Calculated properties

ordered RbMg₀.₅Zn₀.₅P (space group Pmmn, no. 59) was studied in DFT-PBE, where its formation energy per atom equals -0.46 eV/atom.

Within DFT-r2SCAN, Mg₂TiF₆ (magnesium titanium fluoride) (space group P4₂/mnm, no. 136) is found to have a formation energy per atom of -3.59 eV/atom.

Within DFT-r2SCAN, FeBe₄Al intermetallic (space group F4̄3m, no. 216) (without spin polarization) is found to have a formation energy per atom of -0.16 eV/atom.

Sc₂Cl₃ (scandium chloride) (space group Pbam, no. 55) was studied in DFT-r2SCAN, where its formation energy per atom equals -2.04 eV/atom.

AlSbTe (space group Cmc2₁, no. 36) was studied in r2SCANh, where its formation energy per atom equals -0.39 eV/atom.

Within r2SCAN+rVV10, Cs₂AgBiBr₆ double perovskite is found to have a formation energy per atom of -1.30 eV/atom.

Within DFT-r2SCAN, Na₈UP (sodium uranium phosphide) (space group P4/nmm, no. 129) is found to have a formation energy per atom of -0.21 eV/atom.

Within DFT-PBE, beta-ZrSi (space group Cmcm, no. 63) is found to have a formation energy per atom of -0.95 eV/atom. Measurements on ZrSi (phase not stated) find a formation enthalpy of -155 kJ/mol (298 K).

Na₂Ti₂Sb₂O (space group I4/mmm, no. 139) was studied in DFT-PBE, where its formation energy per atom equals -1.09 eV/atom.

Na₂BaF₄ (sodium barium fluoride) (space group Pnma, no. 62) was studied in DFT-r2SCAN, where its formation energy per atom equals -3.40 eV/atom.

Within DFT-r2SCAN, NaYRh₆B₄ (sodium yttrium rhodium boride) (space group P6/mmm, no. 191) is found to have a formation energy per atom of -0.63 eV/atom.

Within DFT-r2SCAN, Li₆IrO₆ (lithium iridium oxide) (space group R3̄, no. 148) is found to have a formation energy per atom of -1.77 eV/atom.

Within DFT-r2SCAN, ordered Ba₀.₅Ca₀.₅ZrO₃ (space group Pmc2₁, no. 26) is found to have a formation energy per atom of -3.55 eV/atom.

Within DFT-r2SCAN, Ba4CdS5 (space group I4/m) is found to have a formation energy per atom of -2.00 eV/atom.

NbF₄ (niobium fluoride) (space group C2/m, no. 12) was studied in r2SCAN+rVV10, where its formation energy per atom equals -3.13 eV/atom.

Within DFT-r2SCAN, NaZr₂Zn₆ intermetallic (space group P6/mmm, no. 191) is found to have a formation energy per atom of -0.24 eV/atom.

Within r2SCAN+rVV10, TlVF₃ (thallium vanadium fluoride) (space group P6₃/mmc, no. 194) is found to have a formation energy per atom of -2.62 eV/atom.

LaCoB (lanthanum cobalt boride) (space group P4/nmm, no. 129) was studied in r2SCAN+rVV10, where its formation energy per atom equals -0.37 eV/atom.

BiCuOS (space group P4/nmm, no. 129) was studied in r2SCAN+rVV10, where its formation energy per atom equals -0.81 eV/atom.

γ-Si₃N₄ (space group Fd3̄m, no. 227) was studied in DFT-PBE, where its formation energy per atom equals -0.92 eV/atom. Experiment gives it a formation enthalpy of -776 kJ/mol (powder, oxide melt drop solution calorimetry).

ScTa₄C₃F (space group P3̄m1, no. 164) was studied in r2SCAN+rVV10, where its formation energy per atom equals -1.31 eV/atom.

Within DFT-r2SCAN, LiEuYF6 (space group P312) is found to have a formation energy per atom of -3.95 eV/atom.

Ba₂CuO₂Br₂ (space group P2₁/m, no. 11) was studied in r2SCAN+rVV10, where its formation energy per atom equals -2.12 eV/atom.

Na₃NdO₃ (sodium neodymium oxide) (space group Imma, no. 74) was studied in DFT-r2SCAN, where its formation energy per atom equals -2.11 eV/atom.

Sc₄Hf₆Ni₉ intermetallic (space group P1̄, no. 2) was studied in DFT-r2SCAN, where its formation energy per atom equals -0.37 eV/atom.

Within DFT-r2SCAN, Fe₃Ga₂Ge₃ (iron gallium germanide) (space group P4̄n2, no. 118) is found to have a formation energy per atom of 0.06 eV/atom.

Cs2Ti2O5 (space group C2/m) was studied in DFT-r2SCAN, where its formation energy per atom equals -2.91 eV/atom.

Within DFT-r2SCAN, Mg₄Ni₆SiP (space group R3̄m, no. 166) is found to have a formation energy per atom of -0.47 eV/atom.

Within DFT-PBE, LiSr₂Mg₂N₃ (lithium strontium magnesium nitride) (space group C2/c, no. 15) is found to have a formation energy per atom of -0.52 eV/atom.

CsBiHf₂O₆ (cesium bismuth hafnium oxide) (space group Pmn2₁, no. 31) was studied in DFT-r2SCAN, where its formation energy per atom equals -2.82 eV/atom.

SrAu₂ intermetallic (space group P6/mmm, no. 191) was studied in DFT-r2SCAN, where its formation energy per atom equals -0.79 eV/atom.

Sr₃CaTa₂O₉ (strontium calcium tantalum oxide) (space group P3̄m1, no. 164) was studied in r2SCANh, where its formation energy per atom equals -3.29 eV/atom.